monoclinic SnIn3Sr2 (Cm) / AM05 / calculated band gap Eg: 0.00 eV
trigonal NaRbAsH (P3m1) / HSE06 / calculated band gap Eg: 1.47 eV
tetragonal OsBeGe (I4mm), on the lattice of BeOsSi / HSE06 / calculated band gap Eg: 1.01 eV
chalcopyrite GaCuSe2, at 1 GPa / r2SCAN / calculated band gap Eg: 0.62 eV; vs observed: GaCuSe2 (chalcopyrite, I-42d) at ambient pressure: band gap 1.68 eV
cubic RhTiAs (F-43m) / HSE06 / calculated band gap Eg: 1.65 eV
tetragonal SiBr4 (I-42m) / HSE06+D3 / calculated band gap Eg: 5.52 eV
NaLuO2 (P63/mmc), -2% uniaxial strain along [1-100] / HSE06 / calculated band gap Eg: 5.37 eV
monoclinic RuMo3CN (C2) / LDA / calculated band gap Eg: 0.00 eV
K2GeMoN4 (I-4) / HSE06 / calculated band gap Eg: 3.26 eV
Al3NP2 (Imm2) / r2SCAN / calculated band gap Eg: 0.69 eV
CuPt-ordered AlGaAs2, +1.5% biaxial strain in the (0001) plane / HSE12s / calculated band gap Eg: 1.50 eV
monoclinic Zn3PbSe2Te2 (Pm) / r2SCAN / calculated band gap Eg: 1.38 eV
tetragonal AlScN2 (I4_1/amd), -4.5% biaxial strain in the (110) plane / mBEEF / calculated band gap Eg: 1.09 eV
gamma-P3N5, -3% uniaxial strain along [100] / HSE06 / calculated band gap Eg: 4.20 eV; vs observed: P3N5 (amorphous): optical gap 5.1 eV (film, approximate value)
orthorhombic RuMo2Ti (Immm), on the lattice of TiV2Ru / HSE12s / calculated band gap Eg: 0.00 eV
hexagonal SrNaP (P-62m) / PBEsol / calculated band gap Eg: 1.25 eV
tetragonal AlB3N4 (P-4m2) / HSE06 / calculated band gap Eg: 4.75 eV
hexagonal AlNaAsH (P6_3mc), at 6 GPa / PBEsol+D3(BJ)-ATM / calculated band gap Eg: 1.60 eV
Cr2InB2 (Cmmm), +4.5% uniaxial strain along [010] / r²SCAN+rVV10 / calculated band gap Eg: 0.00 eV
γ′-GaSe, at 1 GPa / HSE06+D3 / calculated band gap Eg: 1.72 eV; vs observed: GaSe (P-6m2) at ambient pressure: band gap 2.0 eV (300 K)
rhombohedral Cu3Cs3As2 (R-3m) / HSE06 / calculated band gap Eg: 2.06 eV
hexagonal Al6HfY (P-6m2) / PBEsol / calculated band gap Eg: 0.00 eV
fluorite-type BaCl2 / HSE06 / calculated band gap Eg: 6.75 eV
tetragonal AlZn4La6Si (I4/mmm) / rev-vdW-DF2 / calculated band gap Eg: 0.00 eV
orthorhombic Al4PAs3 (Amm2) / LAK / calculated band gap Eg: 2.04 eV
β-cristobalite SiO2 (I-42d), +3% uniaxial strain along [100] / RS-DDH / calculated band gap Eg: 10.07 eV; vs observed: unstrained SiO2 (phase not stated): band gap 9.0 eV (indirect)
La2CoGa (R3m) / HSE06 / calculated band gap Eg: 0.00 eV
hexagonal IrNaTe2 (P6_3/mmc), -1.5% biaxial strain in the (0001) plane / HSE06 / calculated band gap Eg: 1.01 eV
tetragonal GaInN2 (I-42d) / r2SCAN / calculated band gap Eg: 0.77 eV; vs observed: In0.5Ga0.5N (alloy, wurtzite, P63mc): band gap 1.75 eV (film, 295 K, optical absorption)
tetragonal CoSr2O2Cl2 (I4/mmm) / r²SCAN+rVV10 / calculated band gap Eg: 0.00 eV
tetragonal Au3AgTa4Zr4 (I4mm) / rVV10 / calculated band gap Eg: 0.00 eV
monoclinic Ca6S5Se (C2/m), -2% uniaxial strain along [100] / HISS / calculated band gap Eg: 3.68 eV